DFT results

Q: What does r2SCAN+U give for FeHO2 (No. 14)?
A: The largest atomic moment is 3.92 μB, the magnetisation is 0.00 T and the lead of parallel spins over the best other order is -193 meV per magnetic atom.
Measurements on FeHO2 (goethite, Pnma) find an ordered moment of 3.8 μB (for Fe). Measurements on FeHO2 (α, goethite, Pnma) find a saturation magnetisation of 0.0025 T (298 K, approximate, weak ferromagnetism of antiferromagnet).

Q: What does r2SCAN+U give for B1 MnO?
A: The largest atomic moment is 4.27 μB.
Measurements on MnO (Fm-3m) find an ordered moment of 5 μB (for Mn, neutron diffraction).

Q: What does r2SCAN+rVV10 give for Eu2O4Si (No. 11)?
A: The largest atomic moment is 6.76 μB, the magnetisation is 1.63 T and the lead of parallel spins over the best other order is 4 meV per magnetic atom.
When Eu2O4Si (P21/c) is measured, the ordered moment is 6.36 μB (for Eu, saturation magnetization per Eu ion). When Eu2O4Si (orthorhombic, Pnma) is measured, the saturation moment per atom is 1.86 μB (single crystal, 0 K).

Q: What does DFT (r2SCAN) give for Eu2InN (No. 63)?
A: The largest atomic moment is 6.59 μB, the magnetisation is 0.00 T, the size of the spin polarisation at Fermi level is 0.0 % and the lead of parallel spins over the best other order is -7 meV per magnetic atom.

Q: What does r2SCAN+U+rVV10 give for LiMnO6Si2 (No. 64)?
A: The largest atomic moment is 3.25 μB, the magnetisation is 0.00 T and the lead of parallel spins over the best other order is -3 meV per magnetic atom.

Q: What does DFT (r2SCAN) give for Sr2Cu3O4Cl2 (I4/mmm) (remark: the magnetic order is undecided)?
A: The largest atomic moment is 0.66 μB and the magnetisation is 0.06 T.
In experiments on Sr2Cu3O4Cl2 (I4/mmm), the ordered moment is 0.8 μB (single crystal, for Cu, 10 K, neutron diffraction).

Q: What does DFT (PBE) give for AsGaMn3 (No. 129)?
A: The largest atomic moment is 3.37 μB, the magnetisation is 0.15 T, the size of the spin polarisation at Fermi level is 28 % and the lead of parallel spins over the best other order is -46 meV per magnetic atom.

Task: estimate the DFT (r2SCAN) result for Cr2O6SrU (No. 31).
Answer: largest atomic moment 2.32 μB, magnetisation 0.20 T and lead of parallel spins over the best other order -37 meV per magnetic atom